Simulation summary

ScInGa2N4 [Pm]
functional: DFT (PBE)
lattice constant a: 5.373 Å
lattice constant b: 3.370 Å
lattice constant c: 5.934 Å
density: 5.490 g/cm³
mean distance to the nearest neighbour: 2.009 Å
β of the conventional cell: 90.10 °

Ga5P2As3 [Cm, #8]
functional: DFT (PBE)
lattice constant a: 6.918 Å
lattice constant b: 3.995 Å
lattice constant c: 16.46 Å

lonsdaleite elemental silicon, Ga_Si center, 1 of 36 replaced
functional: DFT (PBE)
lattice constant a: 3.850 Å
lattice constant c: 6.388 Å
mean distance from the doped site to its 4 nearest neighbours: 2.404 Å
change in volume per atom: 0.361 %

Ca2AsCl [P3m1, #156], Sc_Ca center (6-fold site), 1 in every 18, with +1.5% equibiaxial strain parallel to (0001) in the ordered crystal's frame
functional: DFT (PBEsol)
lattice constant a: 4.377 Å
lattice constant c: 7.110 Å
mean distance from the doped site to its 6 nearest neighbours: 2.807 Å
change in volume per atom: -0.647 %

SiGe [Cm, #8], Co_Si center (site 4 of 6), with 8.33% cobalt
functional: DFT (PBE)
lattice constant a: 17.11 Å
lattice constant b: 3.975 Å
lattice constant c: 7.898 Å
mean distance from the doped site to its 4 nearest neighbours: 2.280 Å
change in volume per atom: -1.285 %

OsRhAl2 [Fm-3m]
functional: DFT (PBEsol)
lattice constant a: 5.963 Å
density: 10.88 g/cm³
mean distance to the nearest neighbour: 2.582 Å
shortest distance between two atoms: 2.582 Å

BaSrZr2O6 [I-42m, #121], Hf_Zr center, 1 of 8 replaced
functional: r2SCAN meta-GGA
lattice constant a: 5.847 Å
lattice constant c: 8.400 Å
mean distance from the doped site to its 6 nearest neighbours: 2.089 Å
change in volume per atom: -0.204 %

Cd2HgZn2S5 [Cm, #8]
functional: DFT (PBE)
lattice constant a: 7.021 Å
lattice constant b: 4.054 Å
lattice constant c: 16.91 Å

Ru2B3 [P63/mmc, #194]
functional: DFT (PBE)
lattice constant a: 2.918 Å
lattice constant c: 12.82 Å
experiment: a = 2.905, c = 12.81 Å (hexagonal)

TaNbC2 [R-3m, #166]
functional: DFT (PBEsol)
lattice constant a: 3.143 Å
lattice constant c: 15.41 Å

CuPt-ordered In2PAs, Pb_In center (next to 3 As and 1 P), 1 of 14 replaced
functional: r2SCAN meta-GGA
lattice constant a: 4.263 Å
lattice constant c: 21.03 Å
mean distance from the doped site to its 4 nearest neighbours: 2.736 Å
change in volume per atom: 1.942 %

Mg7ZnO8 [P2/m, #10]
functional: r2SCAN meta-GGA
lattice constant a: 5.150 Å
lattice constant b: 2.975 Å
lattice constant c: 9.862 Å

Al6P5N [P31m, #157], O_P center (site 1 of 2), 1 of 15 replaced
functional: r2SCAN meta-GGA
lattice constant a: 6.370 Å
lattice constant c: 6.133 Å
mean distance from the doped site to its 4 nearest neighbours: 2.179 Å
change in volume per atom: -2.123 %

C49 HfSi2 [Cmcm], Ge substituting for Si (next to 4 Hf and 4 Si), 5% Ge
functional: DFT (PBEsol)
lattice constant a: 3.667 Å
lattice constant b: 14.43 Å
lattice constant c: 3.644 Å
mean distance from the doped site to its 8 nearest neighbours: 2.708 Å
change in volume per atom: 0.508 %

Be4CuCd [F-43m]
functional: DFT (PBE)
lattice constant a: 6.322 Å

2H-SnS2 [P-3m1], Sb substituting for Sn, under -1.2% of biaxial strain in the (0001) plane, 1 in 9
functional: PBE+D3(BJ)
lattice constant a: 3.623 Å
lattice constant c: 5.855 Å
mean distance from the doped site to its 6 nearest neighbours: 2.616 Å
change in volume per atom: -0.068 %

Ba2Fe4S3Se3 [Amm2], Br substituting for Se (4-fold site), 1 in 6
functional: DFT (PBEsol)
lattice constant a: 5.255 Å
lattice constant c: 11.46 Å
mean distance from the doped site to its 4 nearest neighbours: 2.504 Å

SnGeSi6 [P-42m, #111]
functional: DFT (PBE)
lattice constant a: 5.645 Å
lattice constant c: 5.654 Å

In2Ga3P2As3 [Imm2, #44]
functional: DFT (PBEsol)
lattice constant a: 4.043 Å
lattice constant b: 4.064 Å
lattice constant c: 28.85 Å
density: 5.083 g/cm³
mean distance to the nearest neighbour: 2.449 Å
shortest distance between two atoms: 2.397 Å

Fe2Ni [I4/mmm], under -2% of biaxial strain in the (001) plane
functional: DFT (PBE)
lattice constant a: 2.439 Å
lattice constant c: 11.29 Å

Zn4S3Se [P3m1, #156]
functional: DFT (PBEsol)
lattice constant a: 3.835 Å
lattice constant c: 12.57 Å

Cs6OCl4 [R-3c]
functional: DFT (PBEsol)
lattice constant a: 13.13 Å
lattice constant c: 16.52 Å
density: 3.861 g/cm³
mean distance to the nearest neighbour: 3.052 Å
mean distance from Cl to its 6 nearest neighbours: 3.496 Å
experiment: a = 13.247, c = 16.58 Å (diffraction)

Nb4Se7Te [P3m1, #156]
functional: PBE+D3(BJ)
lattice constant a: 3.447 Å
lattice constant c: 24.81 Å

copper tantalum selenide (Cu3TaSe4) [P-43m, #215]
functional: DFT (PBEsol)
lattice constant a: 5.584 Å
density: 6.558 g/cm³
mean distance to the nearest neighbour: 2.429 Å
mean distance from Cu to its 4 nearest neighbours: 2.427 Å
experiment: a = 5.66 Å (powder, X-ray diffraction)